First-principles data

As measured, unstrained Bi2Te1.5S1.5 (alloy, R-3m) has a band gap of 0.2 eV (ARPES at 10-80 K). DD-r2SCANH gives ordered Bi2Te1.5S1.5 in Pmn2_1 (applied [010]–[100] shear of +2.25%) a theoretical smallest valence-to-conduction band gap at the same k-point of 1.255 eV.

DD-RSH-CAM predicts that bismuth indate in R3c has a theoretical smallest valence-to-conduction band gap at the same k-point of 5.027 eV.